| Formula | Symmetry | Case | Functional | Remark | Result | experiment |
|---|---|---|---|---|---|---|
| HgCd₂Se₃ | Cc | Cu incorporated on the Hg sublattice (Cu_Hg) | the study of a defect (r2SCAN+rVV10, against HSE06's band edges, with one trapped carrier's self-interaction removed) | - | formation energy of the defect with the Fermi level at mid-gap, under growth conditions that favour it 0.38 eV; defect formation energy E_f (most stable site, EF at mid-gap, growth conditions favoring the defect) 0.38 eV | - |
| CaBiO₂Cl | P2₁/m | gap: G0W0, wavelength: 589, thickness: 500 | r2SCAN with spin-orbit coupling, by independent particles and with the shift to G0W0's gap, at 589 nm | - | index of refraction at λ = 589 nm with spin–orbit interaction (if hν is below the direct bandgap) 1.96; refractive-index anisotropy Δn at 589 nm (when below the direct energy gap, including spin-orbit effects) 0.119 | - |
| Ca2V2O7 | P21/c | - | DFT (r2SCAN) | - | average volume per atom 14.4 A^3/atom | - |
| Zr4ZnGa10Al | Pmm2 | - | r2SCAN+rVV10 | - | equilibrium crystal shape (ECS) elongation 1.03; flatness of the equilibrium crystal habit 1.03; mean specific surface energy of the Wulff polyhedron 1.58 J m⁻²; formation energy E_f of 5 nm NPs -0.323 eV atom⁻¹; ECS sphericity 0.95; proportion of the equilibrium crystal habit covered by {001} faces 12.6 % | - |
| wurtzite ZnTe | P63mc | - | r2SCAN+rVV10 | - | shear modulus 25 GPa; tensile modulus 64 GPa | ZnTe (F-43m): shear modulus 23.4 GPa, Young's modulus 61.1 GPa |
| ZrNi₃Ge₂ | C2/m | ISPIN = 1 | r2SCAN+rVV10 | - | ΔHf -0.56 eV atom⁻¹ | - |
| Ba₈Ca₈Mo₇TeF₅₆(021̄) slab | P1 | - | r2SCAN+U | - | surface energy γ 0.49 J m⁻² | - |
| HoTeI(001) slab | Pmmn | - | r2SCAN+rVV10 | 4f levels left out | ionisation energy 5.81 eV | - |
| CaMg₂N₂ | P3̄m1 | - | GW (G₀W₀@r2SCAN) | - | calculated E_gap 3.82 eV | band gap 3.2 eV (trigonal P-3m1, powder, 300 K, diffuse reflectance) |
| Hf₂ZrFe₉ | R3̄m | - | DFT (r2SCAN) | - | ΔHf -0.16 eV atom⁻¹ | - |
| tetragonal MoB(001) slab | - | - | the study of adsorption in HSE06 (starting from r2SCAN's structures) | - | hybrid-DFT (HSE06) adsorption energy for *H -0.361 eV | - |
| RbSn3As3 | Pnma | - | hybrid DFT (HSE06) | - | calculated E_gap 1.37 eV | - |
| AgCuCdSnSe₄ | I4̄ | - | HSE06+D3 | - | calculated minimum vertical gap between the valence and conduction bands 0.78 eV; calculated Eg (with SOC) 0.68 eV; ρ_calc 5.91 g/cm3; energy above the convex hull of competing phases 19 meV atom⁻¹ | - |
| Mo3NiB3 | Cmcm | (010) surface, no spin | DFT (r2SCAN) | - | surface energy γ 3.36 J m⁻² | - |
| Gd₂Hg(102) slab | I4/mmm | - | DFT (r2SCAN) | - | surface energy γ 1.02 J m⁻² | - |
| Heusler Ru₂MnSi(110) slab | Fm3̄m | - | DFT (r2SCAN) | on (110), O next to Mn and Ru, H to Ru | energy of dissociatively adsorbed H₂O with adjacent fragments, using the r²SCAN functional -0.81 eV | - |
| ScRhO3 | Pnma | (201) surface | DFT (r2SCAN) | - | surface energy γ 1.87 J m⁻² | - |
| W5Si3-type Cr₅Si₃(110) slab | - | - | DFT (r2SCAN) | - | vacuum work function 4.86 eV | - |
| La₅In₃ | I4/mcm | - | r2SCAN+rVV10 | - | magnetic moment 0.12 Bohr magnetons per atom | - |
| Ca₃Pd₄As₄(100) slab | Immm | - | DFT (r2SCAN) | - | surface energy γ 0.88 J m⁻² | - |
| CuAlSnS4 | Imma | - | DFT (r2SCAN) | - | average volume per atom 19.0 A^3/atom | - |
| chalcopyrite BeSiAs₂ | - | - | r2SCANh | - | average volume per atom 18.8 A^3/atom | - |
| Mg₃Al₁₄O₂₄ | Cm | - | r2SCAN+rVV10 | - | ρ_calc 3.62 g/cm3; energy above the convex hull of competing phases 26 meV atom⁻¹; cohesion energy 6.39 eV atom⁻¹ | - |
| Y2GaGe | P21/m | - | DFT (r2SCAN) | - | ΔHf -0.91 eV atom⁻¹ | - |
| rock-salt SnTe | Fm-3m | - | hybrid DFT (HSE06) | - | calculated minimum vertical gap between the valence and conduction bands 0.20 eV; calculated Eg (with SOC) 0.00 eV | band gap 0.3 eV (rock-salt, 0 K, direct), band gap 0.18 eV |
| NiV₂O₆ | C2/m | - | r2SCAN+U | the magnetic order is undecided | magnetic moment 0.00 Bohr magnetons per atom | - |
| Pd₁₅AgSn₄ | P4/mmm | - | DFT (r2SCAN) | - | ΔHf -0.40 eV atom⁻¹ | - |
| Ba₂CuScO₄ | P4/mmm | - | the study of doping limits (r2SCAN+rVV10, against HSE06's band edges) | - | n-type Fermi-level pinning position below the conduction band edge 0.834 eV; Fermi-level limit for hole doping, measured upward from the top of the valence band 0.54 eV | - |
| Ga26SbN27 | Fm-3m | - | r2SCANh | - | ΔHf -0.12 eV atom⁻¹ | - |
| ordered Ta₀.₆₂₅Nb₀.₃₇₅(110) slab | P4/mmm | - | DFT (r2SCAN) | - | vacuum work function 4.72 eV | - |
| ScHf5Si4 | P4/m | - | DFT (r2SCAN) | - | magnetic moment 0.08 Bohr magnetons per atom | - |
| Mn2Ge | Pnma | - | DFT (r2SCAN) | - | average volume per atom 15.0 A^3/atom | - |